Sc4CuAu3Ga4 (Pm) by PBEsol → mean atomic volume 17.4 Å3/atom
Zn₅MgBe₂S₈ (Amm2) by MACE-MPA-0 (machine-learned potential) → mean atomic volume 18.9 Å3/atom
SnHfS₂SeTe (P1) by rev-vdW-DF2 → mean atomic volume 26.3 Å3/atom
Ag₃Cl₅ (C2/m) by PBEsol → mean atomic volume 23.5 Å3/atom
Zn₃PtPd₃Mn (Pmmm) by PET-OMat-S (machine-learned potential) → mean atomic volume 14.6 Å3/atom
wurtzite MnTe by SevenNet-l3i5 (machine-learned potential) (remark: not the ground state) → mean atomic volume 33.0 Å3/atom; vs measured: MnTe (P63/mmc): volume 25.20 Å³/atom (diffraction)
CuNi5Sb2 (I4/mmm) by SG4 → mean atomic volume 12.7 Å3/atom
β-RbCO₂ by r2SCAN → mean atomic volume 16.0 Å3/atom; vs measured: volume 16.09 Å³/atom (diffraction)
Pt₂Ru (I4/mmm) by r2SCAN → mean atomic volume 14.7 Å3/atom
Sr₂BaSi₃O₉ (R3m) by rigid-ion Morse (force field) → mean atomic volume 11.7 Å3/atom
Ir₅TiSc₄ (P4/mmm) by r2SCAN → mean atomic volume 16.3 Å3/atom
Mn₅Nb₄Ta (P4/mmm) by r2SCAN → mean atomic volume 14.2 Å3/atom
Cd₂Au₆Mn (C2/m) by PET-OMat-S (machine-learned potential) (remark: not the ground state) → mean atomic volume 18.2 Å3/atom
Hf4ZrC2N3 (C2/m) by r2SCAN → mean atomic volume 12.1 Å3/atom
Sn₂SrGe₂ (P3̄m1) by PBEsol → mean atomic volume 27.2 Å3/atom
GaAl₃Rh₄Ge₂ (Cm) by r2SCAN → mean atomic volume 15.4 Å3/atom
Zn₂Ag₂TeO₆ (C2/m) by PBEsol → mean atomic volume 13.9 Å3/atom
TiNi₆Si₂Ge₂ (Amm2) by r2SCAN → mean atomic volume 12.2 Å3/atom
AlAg₃Ni (Cm) by WC → mean atomic volume 15.4 Å3/atom
PdSrP (P6̄m2) by r2SCAN → mean atomic volume 22.0 Å3/atom
Sn₂SSe₃ (Pmn2₁) by PET-OMat-S+D3(BJ) (machine-learned potential) → mean atomic volume 25.0 Å3/atom
Sn₄Pd₂Ni (P1) by r2SCAN → mean atomic volume 19.7 Å3/atom
RuMo₂V₃ (P4/mmm) by PBEsol → mean atomic volume 13.7 Å3/atom
MoNb₂Ti₃Si₂ (C2) by PET-MAD-S 1.6 (machine-learned potential) → mean atomic volume 15.5 Å3/atom
AuV₂ (Fmmm) by r2SCAN → mean atomic volume 14.6 Å3/atom
In₂Co₂YLa₃ (Cm) by r2SCAN → mean atomic volume 26.5 Å3/atom
GaZnBa (P6₃/mmc) by PET-OMat-S (machine-learned potential) → mean atomic volume 29.6 Å3/atom
LiAgSc2Se4 (I-4) by r²SCANh → mean atomic volume 26.9 Å3/atom
GaAgP₂S₆ (C2) by PET-OMat-S+D3(BJ) (machine-learned potential) → mean atomic volume 20.2 Å3/atom
Al₅CoTaTi₃ (P4mm) by PET-OMat-S (machine-learned potential) → mean atomic volume 15.4 Å3/atom
SnCa₆SiNF (F4̄3m) by HSE06 → mean atomic volume 22.8 Å3/atom
Au₂KCs (P4/mmm) by AM05 → mean atomic volume 33.8 Å3/atom